EAM (force field) run on Fe₇Ni (#12), +0.8% uniaxial strain along [100] finished: cell volume per atom = 11.5 Å³/atom
HSE run on cubic lanthanum aluminate, +2% biaxial strain in the (001) plane finished: calculated E_g^dir = 4.717 eV [lab value: unstrained LaAlO3 (R-3c): band gap = 5.6 eV (single crystal, optical measurement)]
GGA-PBEsol run on dhcp aluminum, +2% biaxial strain in the (0001) plane finished: softest optical mode frequency at q = 0 (negative if unstable) = 87.81 cm⁻¹
PET-OMat-S (machine-learned potential) run on TiAs (titanium arsenide) (#194) finished: enthalpy of formation = -0.92 eV atom⁻¹
SCAN run on Ge₂ZrTiO₆ (#38) finished: directionally averaged hole effective mass (harmonic mean) = 0.778 m_0
AM05 run on Li₂Ga₅ (#127) (remark: doubtful: the k-mesh, or the interpolation on it, may be too coarse) finished: mean density of states in a window of roughly ±0.4 eV centred on E_F = 0.318 states/eV per atom
GGA-PBE run on L21 Ru₂FeSn (remark: doubtful) finished: lattice parameter a = 6.226 Å, average nearest-neighbor distance = 2.696 Å [lab value: a = 6.2 Å (Heusler, 298 K)]
SevenNet-l3i5 (machine-learned potential) run on LuAlSi₂O₇ (#15) finished: cell volume per atom = 11.5 Å³/atom
GGA-PBEsol run on HfTi₃Si₄ (#31), -1% biaxial strain in the (001) plane (remark: doubtful: the average over energy may be far from the value at the Fermi level itself, and can even change the other way) finished: mean density of states in a window of roughly ±0.4 eV centred on E_F = 0.351 states/eV per atom
GGA-PBE run on MgZnCl₄ (#65) finished: softest optical mode frequency at q = 0 (negative if unstable) = 27.00 cm⁻¹, orientationally averaged electronic relative permittivity ε_r,∞ = 3.389
PET-MAD-S 1.6 (machine-learned potential) run on HfW₂MoN₄ (#156) finished: softest optical mode frequency at q = 0 (negative if unstable) = 89.29 cm⁻¹
PET-MAD-S 1.6 (machine-learned potential) run on BaSrF₄ (#123) finished: c44 = 32.20 GPa, polycrystalline Poisson's ratio ν (Hill average) = 0.289, isotropic aggregate V_P = 4.840 km/s, v_t (polycrystal) = 2.636 km/s, elastic-constant Debye temperature T_D = 334.3 K
SevenNet-0 (machine-learned potential) run on Pb₂HfZrO₆ (#87) finished: enthalpy of formation = -2.53 eV atom⁻¹
GGA-PBE run on Mo₃Ag (#221) finished: calculated VBM–CBM gap = 0.00 eV
r²SCAN+rVV10 run on rhombohedral germanium telluride (remark: without LO-TO splitting) finished: top zone-centre optical mode = 150 cm⁻¹ [lab value: highest zone-centre phonon = 123 cm⁻¹ (rhombohedral, A1 mode, Raman)]
GGA-PBEsol run on KAlF₄ (potassium tetrafluoroaluminate) (#65) finished: static dielectric constant ε_0 = 5.2
r²SCAN run on orthorhombic ZnSnN2 (Pna21) finished: cell volume per atom = 13.5 Å³/atom
GGA-PBEsol run on ZrHfSiO₆ (#17), P2221 order with 100% unlike pairs (remark: doubtful) finished: directionally averaged hole effective mass (harmonic mean) = 2.442 m_0
GGA-PBE run on Ti₃Cr₂Mn₇ (#164) finished: cell volume per atom = 12.6 Å³/atom
WC run on Mg₃ZnO₄ (#123) (remark: doubtful: it includes the strain energy of another functional's geometry) finished: structural energy difference relative to the R-3m form = -2.64 meV/atom
revTPSS run on Mn₃Co₃Ga₂ (#115) finished: mean density of states in a window of roughly ±0.2 eV centred on E_F = 0.794 states/eV per atom, electron spin polarization in an energy window around E_F = 2.40 %, highest spin magnetic moment among all atomic sites = 2.987 Bohr magnetons
GGA-PBE run on EuCo₂Al₉ (#191), +3% uniaxial strain along [1-100] finished: average lateral strain = -0.733 %
LDA run on SnSeTe, sheet, +1.2% biaxial strain in its plane (remark: without LO-TO splitting) finished: top zone-centre optical mode = 216 cm⁻¹
GGA-PBEsol run on NiS (Fm-3m), +0.5% biaxial strain in the (001) plane finished: cell volume per atom = 12.7 Å³/atom [lab value: unstrained NiS (R3m): volume = 14.02 Å³/atom (diffraction)]
r²SCAN run on Si₄GeC₃ (#215), +2% uniaxial strain along [111], other dimensions held finished: strain energy = 5.596 meV/atom, uniaxial stress (tension positive) = 7.023 GPa
LDA run on ZrTiO₄ (zirconium titanate) (#115) finished: cell volume per atom = 10.1 Å³/atom
WC run on B1 silver bromide finished: directionally averaged hole effective mass (harmonic mean) = 0.564 m_0 [lab value: hole mass = 1.71 m_e (single crystal, polaron mass; one of two values from band anisotropy, cyclotron resonance)]
PET-OMat-S (machine-learned potential) run on SnPb2Si3Ge6 (P31m), -2.4% biaxial strain in the (0001) plane, other dimensions held finished: softest optical mode frequency at q = 0 (negative if unstable) = 18.03 cm⁻¹
GGA-PBEsol run on SnGe₃O₈ (#71) finished: softest optical mode frequency at q = 0 (negative if unstable) = 122.5 cm⁻¹
r²SCAN run on W2SSe3 (P3m1) (remark: doubtful: it includes the strain energy of another functional's geometry) finished: enthalpy of formation = -0.66 eV atom⁻¹
PBE0@PBE run on Ag2KInF6 (Fm-3m) finished: calculated VBM–CBM gap = 5.27 eV
r²SCAN run on MnCo₃P₄O₁₆ (#6) finished: magnetic moment = 0.17 μB/atom